Computed values

| formula | space group | case | functional | volume [Å³/atom] | measured |
|---|---|---|---|---|---|
| tetragonal K2HgSnSe4 | I-42m | (001) in-plane biaxial strain of -1.5% | PBEsol+D3(BJ) | 25.2 | unstrained K2HgSnSe4 (I-42m): volume = 28.27 Å³/atom (diffraction) |
| antifluorite Mg2Si | - | (111) in-plane biaxial strain of -1% | AM05 | 20.8 | unstrained Mg2Si (Fm-3m): volume = 21.22 Å³/atom (diffraction) |
| orthorhombic ZnCd3Te4 | Amm2 | - | PET-OMat-S (machine-learned potential) | 34.6 | - |
| B33 HfNi | Cmcm | - | DFT-LDA | 15.2 | - |
| tetragonal CaCuAsN | P4/nmm | - | HSE | 15.8 | - |
| monoclinic Ca3La3Rh3Pd2Pt | C2 | - | r²SCAN | 23.4 | - |
| B11 TiAu | P4/nmm | - | r²SCAN | 16.8 | TiAu (Pm-3m): volume = 17.23 Å³/atom (diffraction) |
| In5AsSb4 | Cm | - | r²SCAN+SOC | 33.8 | - |
| CsIrTe2 | P63/mmc | - | vdW-DF3-opt2 | 30.7 | - |
| rhombohedral In2Al5P3Sb4 | R3m | - | r²SCAN50 | 26.1 | - |
| orthorhombic Mn2Fe3 | Fmmm | pressurized to 3 GPa | MEAM (force field) | 11.7 | - |
| BaMgIn3 | I4mm | - | WC | 28.6 | - |
| trigonal NbSnS2Se2 | P-3m1 | (0001) in-plane biaxial strain of -2.4% | HSE06+D3(BJ) | 20.2 | - |
| Mg3ZnSi2O8 | R-3m | - | r²SCAN | 9.4 | - |
| rhombohedral Rb2ZrCl6 | R-3 | (11-20) in-plane biaxial strain of +2.4% | HSE06+D3(BJ) | 28.9 | unstrained Rb2ZrCl6 (Fm-3m): volume = 29.29 Å³/atom (diffraction) |
| orthorhombic Zn2GaNO2 | Cmc2_1 | - | MACE-MPA-0 (machine-learned potential) | 12.2 | - |
| AgAs3 | R-3m | - | HSE | 19.6 | - |
| orthorhombic MgScPt | Cmcm | (001) in-plane biaxial strain of -4.5% | rev-vdW-DF2 | 18.0 | - |
| Fr3CsPt2H4 | Amm2 | +1.5% biaxial strain in the (100) plane | HISS | 28.2 | - |
| Sr2Au3Ge | R-3m | - | rev-vdW-DF2 | 22.7 | - |
| monoclinic Cu2InGaSeS3 | Cm | - | HSE | 20.9 | - |
| hexagonal InGaBP3 | P6_3mc | - | r²SCAN+rVV10 | 18.8 | - |
| tetragonal La2NbAsO8 | I-4m2 | - | GGA-PBEsol | 15.5 | - |
| 4H-SnS2 | - | pressurized to 2 GPa | r²SCAN+D3(BJ) | 21.7 | - |
| monoclinic PbMg4Te2SSe2 | Cm | - | r²SCAN | 24.2 | - |
| tetragonal TiRhAg2 | I4/mmm | pressurized to 4.5 GPa | GGA-PBEsol | 14.9 | - |
| orthorhombic W5Ag | Cmmm | - | PET-OMat-S (machine-learned potential) | 16.4 | - |
| tetragonal Rb2PdF5 | P4/mmm | - | SOGGA | 19.0 | - |
| TaW2N3 | R32 | - | vdW-DF2 | 11.3 | - |
| Al6GaN3As4 | R3m | - | rVV10 | 17.8 | - |
| cubic MoIn4 | Im-3m | - | TM | 25.2 | - |
| monoclinic Rb2AgInBr4 | P2/m | - | r²SCAN+rVV10+SOC | 34.1 | - |